* cubic ScPb2TaO6 (Fm-3m): GGA-PBEsol volume per atom 13.3 Å^3/atom
* TaNbVN3 (P3m1), biaxially strained by +2.4% in the (0001) plane: SevenNet-0 (machine-learned potential) volume per atom 10.9 Å^3/atom
* BaHfO2S (P4/mmm): GGA-PBEsol volume per atom 17.9 Å^3/atom
* SnZrGe2Si2N8 (Pm), biaxially strained by +1.5% in the (010) plane: GGA-PBE volume per atom 13.7 Å^3/atom
* Sc3AlN4 (Cmmm), -1% uniaxial strain along [001]: CHGNet 0.3.0 (machine-learned potential) volume per atom 10.7 Å^3/atom
* Li2CuO2 (lithium cuprate) (Imm2): SevenNet-0 (machine-learned potential) volume per atom 10.7 Å^3/atom [experiment: Li2CuO2 (Immm): volume 9.80 Å³/atom (diffraction)]
* rock-salt calcium sulfide (Fm-3m): GGA-PBEsol volume per atom 22.6 Å^3/atom [experiment: volume 23.03 Å³/atom (diffraction)]
* BiGaO3 (P6_3/mmc): SevenNet-l3i5 (machine-learned potential) volume per atom 13.9 Å^3/atom